{"compound": "Ag3Ni3Sb2", "space_group": "P4mm, No. 99", "method": "PBEsol", "average DOS within approximately ±0.2 eV of the Fermi level [states/eV per atom]": 0.725}
{"compound": "As3Ga5InP3", "space_group": "Pm, No. 6", "system": "[100] axis strained by -4.5%, remaining dimensions unchanged", "method": "PBEsol", "electron effective mass m* [m_e]": 0.17}
{"compound": "ordered Ta0.25Nb0.75O2", "space_group": "Cmmm, No. 65", "method": "SevenNet-l3i5 (machine-learned potential)", "average volume per atom [Å3/atom]": 12.3}
{"compound": "Cd2MgZnTe4", "space_group": "C2", "method": "PET-OMat-S (machine-learned potential)", "average volume per atom [Å3/atom]": 34.1}
{"compound": "Al2InN4Sc", "space_group": "P3m1, No. 156", "system": "(10-10)-plane biaxial strain: +1%", "method": "r2SCAN", "electron effective mass m* [m_e]": 0.30}
{"compound": "C3Ge2Si3Sn2", "space_group": "R3m, No. 160", "system": "under biaxial strain of +2% in the (0001) plane, other dimensions fixed", "method": "PBEsol", "E_strain [meV atom⁻¹]": 10.22, "average in-plane stress (tensile positive) [GPa]": 4.751}
{"compound": "LiZnPO4", "space_group": "I-4", "method": "LDA+U", "hole eff. mass (directional harmonic avg.) [m_e]": 2.746}
{"compound": "RbLiF2", "space_group": "C2/c", "system": "+2% uniaxial strain along [100]", "method": "HSE06@PBE", "calculated band gap [eV]": 8.59}
{"compound": "BrPTi2", "space_group": "P-6m2, No. 187", "system": "(0001)-plane biaxial strain: +2%", "method": "LDA", "average DOS within approximately ±0.2 eV of the Fermi level [states/eV per atom]": 0.824, "average v_F [10⁵ m/s]": 1.948}
{"compound": "Cd2LiPd2Y3", "space_group": "R-3m, No. 166", "method": "SevenNet-0 (machine-learned potential)", "formation energy from the elements [eV atom⁻¹]": -0.37}
{"compound": "paraelectric LiNbO3", "system": "(0001)-plane biaxial strain: -4.5%", "experiment": "unstrained LiNbO3 (R-3c): volume = 10.29 Å³/atom (diffraction)", "method": "PBEsol", "average volume per atom [Å3/atom]": 10.0}
{"compound": "Co3FeNi3Pt", "space_group": "P4mm, No. 99", "system": "+2% [001] uniaxial strain", "method": "PBE", "strain averaged over the two transverse directions [%]": -0.683}
{"compound": "CNTiW", "space_group": "P3m1, No. 156", "system": "-1% [0001] uniaxial strain", "method": "LDA", "net spin moment [μ_B/atom]": 0.00}
{"compound": "In2O3", "space_group": "R-3, No. 148", "method": "PBE", "ΔE relative to R-3c [meV atom⁻¹]": 56.51}
{"compound": "Sc2Se2Te", "space_group": "R3m, No. 160", "method": "MACE-MPA-0+D3(BJ) (machine-learned potential)", "frequency of the lowest Γ-point optical mode (negative values denote imaginary frequencies) [cm⁻¹]": 62.74}
{"compound": "Sn4S5Se3", "space_group": "Pm", "system": "Pm order with 33% unlike pairs", "method": "MACE-MPA-0+D3(BJ) (machine-learned potential)", "average volume per atom [Å3/atom]": 23.8}
{"compound": "6H-CSi", "space_group": "P6_3mc, No. 186", "system": "(0001)-plane biaxial strain: +3%", "experiment": "unstrained CSi (6H, P63mc): a = 3.081, c = 15.117 Å (297 K, Debye-Scherrer), density = 3.22 g/cm³ (ceramic, 298 K, hot-pressed CSi-N grade, minor sintering additives, about 0.6 wt% O)", "method": "PBEsol", "a [Å]": 3.173, "lattice parameter c [Å]": 15.03, "density [g/cc]": 3.049, "average nearest-neighbor distance [Å]": 1.896, "d_min(Si–first shell) [Å]": 1.894, "maximum first-shell Si–neighbour separation r_max [Å]": 1.932}
{"compound": "Ba2TaSnO6", "space_group": "P4/mmm", "method": "PBEsol", "average volume per atom [Å3/atom]": 13.9}
{"compound": "Co3Fe4Rh", "space_group": "P4/mmm, No. 123", "method": "revPBE", "net spin moment [μ_B/atom]": 2.19}
{"compound": "BrIPb", "system": "atomically thin sheet", "method": "PBEsol", "calculated minimum direct energy gap [eV]": 2.968}
{"compound": "Al2In4P5Sb", "space_group": "Cm, No. 8", "method": "GFN1-xTB (tight binding)", "average volume per atom [Å3/atom]": 25.1}
{"compound": "Ga3AlSb4", "space_group": "R3m", "system": "+1% uniaxial strain along [0001]", "method": "PBE", "average volume per atom [Å3/atom]": 30.3}
{"compound": "Br3Cl3Cs2PbSn", "space_group": "Pmmm, No. 47", "method": "MACE-MPA-0 (machine-learned potential)", "remark": "without LO-TO splitting", "highest phonon wavenumber at q = 0 (without LO–TO splitting) [cm⁻¹]": 260}
{"compound": "α-CoNaO2", "method": "WC", "electron effective mass m* [m_e]": 1.08}